{"compound": "ordered Ga0.5Al0.5P", "space_group": "P3m1", "system": "at p = 8 GPa", "method": "r2SCAN", "lattice parameter a [Å]": 3.753, "unit-cell edge length c [Å]": 12.38, "crystal density [g/cm3]": 3.489, "mean NN distance [Å]": 2.304, "distance from aluminum to the closest atom in its first coordination shell [Å]": 2.303, "longest center-to-vertex distance in the Al coordination polyhedron [Å]": 2.317}
{"compound": "CuInSe2", "space_group": "Amm2", "method": "PBE", "crystal density [g/cm3]": 5.476, "mean NN distance [Å]": 2.508, "lattice parameter a [Å]": 8.365, "b [Å]": 8.346, "unit-cell edge length c [Å]": 11.69, "measured": "CuInSe2 (I-42d): density = 5.75 g/cm³"}
{"compound": "YNi12B6", "space_group": "R-3m", "method": "PBE", "largest on-site spin moment [μ_B]": 0.000}
{"compound": "FeCoZnSi", "space_group": "F-43m", "system": "at p = 3 GPa", "method": "BLYP", "total DOS at the Fermi energy [states/eV per atom]": 1.316, "average vF [10⁵ m/s]": 1.998, "spin polarisation near the Fermi level [%]": -69.99, "largest on-site spin moment [μ_B]": 2.470}
{"compound": "anatase-type SnO2", "system": "uniaxially strained by -1% along [110]", "method": "PBE", "strain energy per atom [meV/atom]": 0.428, "σ_uniaxial (tensile > 0) [GPa]": -0.936}
{"compound": "Al3PAsSb", "space_group": "Imm2", "system": "on the lattice of Ga3PAsSb", "method": "PET-MAD-S 1.6+D3(BJ) (machine-learned potential)", "shear modulus (VRH average) [GPa]": 36.97, "isotropic Young's modulus in the Voigt–Reuss–Hill (VRH) scheme [GPa]": 94.32, "Poisson's ratio from the Hill-averaged bulk and shear moduli": 0.276, "polycrystalline P-wave velocity [km s⁻¹]": 5.721, "shear sound speed (polycrystalline) [km s⁻¹]": 3.184, "ΘD (elastic) [K]": 369.0}
{"compound": "Ti2SnSiO8", "space_group": "Pmmm", "system": "at p = 16 GPa", "method": "r2SCAN", "volume per atom [Å³/atom]": 9.7}
{"compound": "ordered CdS0.75Se0.25", "space_group": "P-43m", "system": "uniaxially strained by -1% along [110]", "method": "PBE", "electron band mass [m₀]": 0.10}
{"compound": "CaSnSe2", "space_group": "R-3m", "method": "SevenNet-l3i5 (machine-learned potential)", "volume per atom [Å³/atom]": 28.0}
{"compound": "Ag", "space_group": "R-3m", "system": "uniaxially strained by -3% along [1-100]", "method": "PBEsol", "volume per atom [Å³/atom]": 16.5, "measured": "unstrained Ag (Fm-3m): volume = 17.05 Å³/atom (293 K, diffraction)"}
{"compound": "YAlO3", "space_group": "R32", "system": "uniaxially strained by -1% along [0001]", "method": "PBEsol", "lowest zone-center optical phonon frequency (negative if imaginary) [1/cm]": 121.9, "relative permittivity εr (electronic contribution, averaged over directions)": 3.978, "long-wavelength index of refraction (isotropic average)": 1.994, "optical birefringence (extraordinary minus ordinary)": -0.086, "measured": "unstrained YAlO3 (Pnma): refractive index = 1.95 (single crystal, at 370 nm, Ce-activated), size of the birefringence = 0.017 (single crystal, at 589 nm); unstrained YAlO3 (orthorhombic distorted perovskite (Pbnm), Pnma): electronic permittivity = 3.677 (single crystal, along a, 300 K, spectroscopic ellipsometry)"}
{"compound": "As2STe2", "system": "atomically thin sheet", "method": "HSE03", "computed Eg^dir [eV]": 1.051}
{"compound": "Au5Al", "space_group": "R32", "method": "PET-OMat-S (machine-learned potential)", "ΔEf [eV/atom]": -0.16}
{"compound": "Sn4ZnS5", "space_group": "I4/mmm", "method": "r2SCAN+rVV10", "lattice parameter a [Å]": 4.047, "unit-cell edge length c [Å]": 29.28, "crystal density [g/cm3]": 4.851, "mean NN distance [Å]": 2.499, "distance from zinc to the closest atom in its first coordination shell [Å]": 2.282, "longest center-to-vertex distance in the Zn coordination polyhedron [Å]": 2.282}
{"compound": "alpha-GaAsO4", "system": "uniaxially strained by -1.6% along [11-20]", "method": "PBEsol", "electron band mass [m₀]": 0.42}
{"compound": "tetragonal LiInO2", "system": "at p = 20 GPa", "method": "PBEsol+D3(BJ)", "volume per atom [Å³/atom]": 9.4}
{"compound": "InGa3N4", "space_group": "P-4m2", "system": "+2.4% biaxial strain in the (001) plane", "method": "PBEsol", "remark": "without LO-TO splitting", "highest Γ-point phonon frequency [1/cm]": 635}
{"compound": "TlGaSeTe", "system": "atomically thin sheet", "method": "PBEsol", "mean NN distance [Å]": 2.638, "height difference Δz between the highest and lowest atoms [Å]": 5.260, "lattice parameter a [Å]": 4.039, "average nearest-neighbor distance at the 4-coordinate Tl site [Å]": 2.780}
{"compound": "Si2CGe", "space_group": "P3m1", "system": "at p = 16 GPa", "method": "LDA", "volume per atom [Å³/atom]": 12.4}
{"compound": "In2Al4AsPSb4", "space_group": "P3m1", "method": "PBE", "bulk modulus B0 [GPa]": 49}
{"compound": "h-BN", "space_group": "P63/mmc", "system": "-0.75% biaxial strain in the (0001) plane", "method": "rev-vdW-DF2", "computed Eg^dir [eV]": 3.581, "measured": "BN (hexagonal (layered), P63/mmc): smallest direct gap = 6.42 eV (film, 300 K, photocurrent excitation spectroscopy)"}
{"compound": "ordered Sn0.4Si0.6", "space_group": "Imm2", "method": "PBE", "remark": "doubtful", "density of states within about 0.2 eV of the Fermi energy [states/eV per atom]": 0.074}
{"compound": "ordered Hf0.8Ti0.2N", "space_group": "I4/mmm", "system": "+0.5% (001) biaxial strain", "method": "r2SCAN", "out-of-plane strain normal to (001) [%]": -0.258}
{"compound": "B2 KCl", "space_group": "Pm-3m", "method": "PBE", "energy relative to the rock-salt phase [meV/atom]": 77.86}